RuNi2Cu in R3m was studied in DFT-PBEsol, where its polycrystalline longitudinal sound velocity equals 5.986 km/s, its transverse sound velocity vt of the polycrystalline aggregate equals 3.101 km/s and its Debye temperature ΘD from the average sound velocity equals 457.4 K. Within r²SCAN+D3(BJ), a Ga_Hg center (site 1 of 2) in Hg₃ZrSe₂Cl₆ in P2₁/c, monoclinic (16.7% Ga) is found to have a total magnetic moment per cell of 1 μB and a largest atomic spin magnetic moment of 0.261 μB. Within WC, fcc gold is found to have a volume per atom of 17.4 Å³ per atom. Experimentally, it has a volume of 16.88 Å³/atom (293 K, diffraction). A V_Si× center in barium monosilicide in Pnma, orthorhombic (32-atom cell) was studied in r²SCAN+SOC, where its DOS within ~0.4 eV of EF equals 0.396 states/eV per atom. The (11-20) surface of barium metastannate in R-3, rhombohedral (8.5 Å film) was studied in DFT-HSE06, where its nearest-neighbor distance averaged over all atoms equals 2.123 Å, its distance between the top and bottom atomic planes of the slab equals 7.877 Å and its shortest interatomic distance equals 1.950 Å. An In_Al center in ScRhGaAl₄ in P4/mmm, tetragonal (1 in 16) was studied in DFT-r2SCAN, where its DOS within ~0.4 eV of EF equals 0.269 states/eV per atom. The (10-10) surface of Y₃IrPd₂Al₃ in P-62m, hexagonal (6.0 Å film) was studied in HISS (remark: doubtful: it includes the strain energy of another functional's geometry), where its surface energy equals 1.32 J m-2. Within DFT-HSE06, the (100) surface of CaRuBN in P4/nmm (7.1 Å film) is found to have a theoretical band gap of 0.00 eV. Within SevenNet-l3i5 (machine-learned potential), a Sc_Ru× center in K₂ScRuO₆ in Fm-3m, cubic (40-atom cell, from the pure elements) is found to have a ΔEf of -1.69 eV. Within DFT-PBEsol, a Nb_Sb center in enargite-type Cu₃SbS₄ (1 in 4) is found to have a ΔE_sub of -2.30 eV. Within HSE12s, the (110) surface of LaCoPdSb2 in P4/nmm (6.8 Å film) is found to have a theoretical band gap of 0.00 eV. Within DFT-HSE06, CsK₂Li₃Se₃O₁₂ in Imm2, orthorhombic is found to have a D_calc of 2.786 g/cm3, a nearest-neighbor distance averaged over all atoms of 1.866 Å, a cell parameter a of 5.752 Å, a b lattice parameter of 17.18 Å, a unit-cell parameter c of 7.969 Å and an average distance from Cs to its 16 nearest neighbors of 3.415 Å. A neutral Li interstitial in Ga3Al5N7As in Cm (32-atom cell) was studied in DFT-r2SCAN (remark: doubtful: the cell may not be fully relaxed), where its DOS within ~0.4 eV of EF equals 0.095 states/eV per atom. A Bᵢ× center in Ta₅WAl₂C₄ in P-3m1, trigonal (48-atom cell, from the pure elements) was studied in DFT-PBEsol, where its ΔEf equals 2.01 eV. Within MACE-MPA-0 (machine-learned potential), Ru₄Rh₃Ni in P-6m2, hexagonal is found to have an E_f of 0.02 eV/atom. Within HISS, the (10-11) surface of Ni₂CuAl₄ in R-3m, rhombohedral (10.4 Å film) is found to have a DOS within ~0.2 eV of EF of 0.322 states/eV per atom.